Simulation summary

With r²SCAN, we obtain for NbN (Fm-3m) a volume of 11.0 Å³ per atom. When it is measured, the volume is 10.50 Å³/atom (diffraction).
Calculations on TaNbCo6 (P4/mmm) (+2.4% uniaxial strain along [001]) with MACE-MPA-0 (machine-learned potential) yield a volume of 12.3 Å³ per atom.
Calculations on Na6ZnGa2 (C2/m) with PET-MAD-S 1.6 (machine-learned potential) yield a volume of 26.2 Å³ per atom.
Calculations on Fe2CoMn (P4/mmm) with PBEsol yield a volume of 10.8 Å³ per atom.
Calculations on PtCu2Al6 (I4/mmm) (at 3 GPa) with PW91 yield a volume of 16.3 Å³ per atom.
With Stillinger-Weber (force field), we obtain for Cd5HgS3Te3 (P3m1) a volume of 29.2 Å³ per atom.
With PET-MAD-S 1.6 (machine-learned potential), we obtain for zincblende copper monobromide ([110] axis strained uniaxially by +1.6%) a volume of 22.6 Å³ per atom. Experimentally, unstrained CuBr (F-43m) has a volume of 23.09 Å³/atom (diffraction).
With PBE, we obtain for CuAu-I-type GaAs0.5Sb0.5 a volume of 26.7 Å³ per atom.